According to revTPSS, hexagonal TiN in P63/mmc has a density of states within about 0.2 eV of the Fermi level of 0.350 states/eV per atom.

According to GGA-PBEsol, cubic ordered InSb0.75P0.25 in P-43m has a lowest optical phonon at the zone centre (negative if imaginary) of 42.76 cm⁻¹.

According to revPBE, cubic Au3Sn in Pm-3m (remark: doubtful) has a mean Fermi velocity of 8.781 10⁵ m/s.

According to vdW-DF-cx, orthorhombic Mg3Zn4S3Se4 in Imm2 has a calculated smallest direct gap of 1.934 eV.

According to HSE06@PBE, trigonal ordered W0.5Mo0.5Se2 in P-3m1 (under biaxial strain of +3% in the (0001) plane) has a calculated band gap of 1.12 eV. In experiments on W0.5Mo0.5Se2 (monolayer, P63/mmc), the optical gap is 1.57 eV (monolayer, 300 K, photoluminescence).

According to GGA-PBEsol, trigonal ordered SnS1.5Te0.5 in P3m1 has a density of states within about 0.2 eV of the Fermi level of 0.397 states/eV per atom.

At the r²SCAN level, rock-salt ZrC shows a density of states within about 0.2 eV of the Fermi level of 0.133 states/eV per atom.

According to PET-OMat-S (machine-learned potential), orthorhombic Cu2ZnPbS4 in Pmn21 has a lowest optical phonon at the zone centre (negative if imaginary) of 40.51 cm⁻¹.

At the HSE06@PBE level, a freestanding sheet of ordered Hf0.5Zr0.5Se2 (in-plane strain: +2%, biaxial) shows an ionization potential of 6.22 eV.

According to GFN1-xTB (tight binding), tetragonal ordered InP0.6As0.4 in I-4m2 has a shear modulus (Hill average) of 20.06 GPa, a Young's modulus (Hill average) of 54.28 GPa, an elastic constant C11 of 93.94 GPa, an elastic constant C12 of 38.86 GPa, an elastic constant C13 of 52.09 GPa and an elastic constant C33 of 80.16 GPa.

According to r²SCAN+D3(BJ), WSeTe in P-3m1 (+2% biaxial strain in the (0001) plane) has a strain normal to the (0001) plane of -0.876 %.

According to HSE06, zinc-blende SiGe in F-43m has a calculated smallest direct gap of 2.573 eV.